First-principles data

evGW0@PBEsol run on Sr2ZrTiO6 (P4/mmm), on the lattice of Ba2ZrTiO6 finished: photon energy at which the absorption coefficient reaches 10 μm⁻¹ = 5.141 eV, reflectance at 589 nm = 11.93 %, real part of the complex refractive index at 589 nm = 2.055, k at 589 nm = 0.000, real part of the complex refractive index at 193 nm = 1.970, k at 193 nm = 1.069
r2SCAN+SOC run on Ag2LiP2Sm (P-3m1) finished: magnetic moment per atom = 0.88 μB per atom
LDA run on Al6IrY (P4/mmm) finished: enthalpy of formation = -0.48 eV/atom
WC run on Au2CuIn4 (R-3m), at the lattice parameters of Au2CuSn4 finished: calculated band-gap energy = 0.00 eV
WC run on dicalcium silicate (I4/mmm), under an applied pressure of 16 GPa finished: c33 = 445.4 GPa, c44 = 112.8 GPa, νH = 0.264, polycrystalline longitudinal elastic wave velocity vl = 10.01 km s⁻¹, transverse sound velocity vt of the polycrystalline aggregate = 5.667 km s⁻¹, Debye temperature from elastic wave velocities = 876.3 K
r2SCAN run on AuFO (C2/m) finished: cell volume per atom = 15.3 Å³ per atom
PBEsol run on FeMn2Si2 (Immm) finished: magnetic moment per atom = 1.22 μB per atom
r2SCAN run on InLuS3 (Cmc2_1) (remark: doubtful: it includes the strain energy of another functional's geometry) finished: enthalpy of formation = -1.52 eV/atom
revTPSS run on K2PdS2 (Cmc2_1) finished: effective mass of electrons = 0.78 m_e
PBEsol run on tetragonal O4V2Zn, under an applied pressure of 4 GPa finished: magnetic moment per atom = 0.00 μB per atom
r2SCAN+D3(BJ)-ATM run on C4Hf5P (Immm) finished: enthalpy of formation = -1.11 eV/atom
PBEsol run on Fe6GeSn (P4/mmm) finished: enthalpy of formation = -0.03 eV/atom
SevenNet-l3i5 (machine-learned potential) run on hafnium nitride (P-62m), biaxially strained by +3% in the (0001) plane finished: cell volume per atom = 13.5 Å³ per atom; vs measured: unstrained HfN (Fm-3m): volume = 11.53 Å³/atom (diffraction)
MACE-MPA-0 (machine-learned potential) run on N2OTaY (Pmc2_1), under an applied pressure of 20 GPa finished: cell volume per atom = 11.7 Å³ per atom
PBEsol run on Al7Cu2NiRu4 (C2/m) finished: mean density of states in a window of roughly ±0.4 eV centred on EF = 0.383 states/eV per atom, polycrystalline shear modulus in the Voigt-Reuss-Hill approximation = 82.93 GPa, Young's modulus (Voigt–Reuss–Hill average) = 216.6 GPa, νH = 0.306, polycrystalline longitudinal elastic wave velocity vl = 6.427 km s⁻¹, transverse sound velocity vt of the polycrystalline aggregate = 3.397 km s⁻¹
HSE06 run on Ge3S3SeSn3Te2 (P1) finished: calculated band-gap energy = 0.27 eV
PBEsol run on Co2Fe3Mn3Ni2 (P4mm), biaxially strained by -0.75% in the (001) plane (remark: doubtful) finished: mean density of states in a window of roughly ±0.2 eV centred on EF = 1.350 states/eV per atom, spin polarization P close to the Fermi level = 19.37 %, largest local magnetic moment (spin contribution) = 2.225 Bohr magnetons, strain energy = 0.715 meV per atom, average in-plane stress (tensile positive) = -2.009 GPa
r2SCAN+rVV10 run on HfNbSe3Te (Pm) finished: cell volume per atom = 24.7 Å³ per atom
r2SCAN run on Ni5Sn (C2/m) finished: Ni-site bond length averaged over the 12 nearest neighbours = 2.560 Å
rVV10 run on BrCN (Pmmn), biaxially strained by -0.8% in the (010) plane finished: calculated band-gap energy = 4.49 eV
HSE06+D3(BJ) run on C2H4N2Se2 (P2_1/c) (remark: doubtful: it includes the strain energy of another functional's geometry) finished: enthalpy of formation = 0.13 eV/atom
r2SCAN run on CsNaS2Zn (C2/c), ε_[100] = -1.5%, uniaxial finished: cell volume per atom = 26.1 Å³ per atom
PET-MAD-S 1.6 (machine-learned potential) run on Lu6N2O3 (C2/m), biaxially strained by +1.5% in the (100) plane finished: cell volume per atom = 14.9 Å³ per atom
MN15 run on NaIn2GaI4 (P2/m) finished: calculated band-gap energy = 2.72 eV
HSE06 run on AgF3Na2 (P-3m1) finished: effective mass of electrons = 0.74 m_e
PBEsol run on BCaPt3 (P4mm) (remark: without LO-TO splitting) finished: highest Γ-point phonon frequency = 620 cm⁻¹
r2SCAN+SOC run on MoMnGaC (P-3m1) finished: mean density of states in a window of roughly ±0.2 eV centred on EF = 0.366 states/eV per atom, largest local magnetic moment (spin contribution) = 2.608 Bohr magnetons, largest orbital moment magnitude on any atom = 0.014 Bohr magnetons
HSE06 run on MoN3WZr (Imm2) finished: calculated band-gap energy = 0.00 eV
HSE06 run on O8Si3Sr2 (C2/m) finished: cell length a = 11.65 Å, b lattice parameter = 5.669 Å, length of lattice vector c = 4.707 Å, mass per unit volume = 4.387 g/cc, mean nearest-neighbour distance = 1.850 Å, lattice parameter β (conventional cell) = 109.4 deg
PBEsol run on AgBaGaPd (R3m) finished: enthalpy of formation = -0.46 eV/atom
PBEsol+DMFT run on ruthenium(III) iodide (P6_3/mcm), strained +4.5% in shear between [0001] and [1-100] finished: maximum dynamically screened moment of a d shell in the paramagnetic state = 0.366 Bohr magnetons, largest instantaneous d-electron local moment = 1.457 Bohr magnetons, quasiparticle mass enhancement factor m*/mb = 1.297
LDA run on Cu4Ni3Rh (I4/mmm), under an applied pressure of 15 GPa finished: magnetic moment per atom = 0.07 μB per atom